DFT results

HfSiO4 (space group P-6m2) by SevenNet-l3i5+D3(BJ) (machine-learned potential) -> volume 23.2 Å³ per atom [observed: HfSiO4 (I41/amd): volume 10.73 Å³/atom (diffraction)]